According to HSE06@PBE, RbLaS2 (R-3m) (+0.8% [0001] uniaxial strain) has a computed energy gap of 3.5 eV. In experiments on RbLaS2 (R-3m), the band gap is 3.84 eV (doped, band edge in photoluminescence excitation).
At the GLLB-SC level, akimotoite (MgSiO3) (R-3) shows a computed energy gap of 10.0 eV. As measured, MgSiO3 (enstatite, Pbca) has a band gap of 8.8 eV (300 K, normal-incidence specular reflectance).
According to GFN1-xTB (tight binding), ordered CoGe0.25Si0.75 (R3) (remark: without LO-TO splitting) has a top zone-centre optical mode of 412 1/cm.
According to PET-OMat-S (machine-learned potential), Mn2PdCdSb2 (R3m) (remark: not the ground state; without LO-TO splitting) has a top zone-centre optical mode of 187 1/cm.
At the revTPSS level, ScAg2 (P6/mmm) (P = 3 GPa) shows a density of states N(E) averaged over approximately EF ± 0.2 eV of 0.915 states/eV per atom and an average electron speed at the Fermi level of 4.167 10⁵ m/s.
According to HSE06@PBE, ordered Ga0.75Al0.25P (P3m1) (+2% [0001] uniaxial strain) has a computed lowest direct bandgap of 2.455 eV.
According to DFT (LDA), BaF2 (Pnma) (in the PbF2 lattice) has an effective mass of electrons of 0.66 m_0.
At the PBEsol+U level, WTiO4 (I-4m2) shows a density of states N(E) averaged over approximately EF ± 0.2 eV of 0.320 states/eV per atom.
At the DFT-PBE level, wurtzite BeTe (-3.6% (0001) biaxial strain, out-of-plane dimension fixed) shows an εs of 8.
According to DFT-PBEsol, ordered ZnS0.5Te0.5 (P3m1) ((11-20) in-plane biaxial strain of -0.75%) (remark: without LO-TO splitting) has a top zone-centre optical mode of 303 1/cm.
According to DFT-PBEsol, an ultrathin sheet of GaSb has an average distance from each atom to its closest neighbor of 2.750 Å, a height difference Δz between the highest and lowest atoms of 5.793 Å, an a of 3.450 Å and a ⟨dNN⟩ (Ga site, 6-fold coordination) of 2.750 Å.
According to r2SCAN+rVV10, In2Al4N3Sb3 (P3m1) (P = 4 GPa) has an a of 3.170 Å, a c-axis lattice parameter of 24.41 Å, a density ρ of 5.820 g/cm3, an average distance from each atom to its closest neighbor of 2.242 Å, a min. Sb–1NN distance of 2.789 Å and a first-shell Sb bond distance (max.) of 3.170 Å.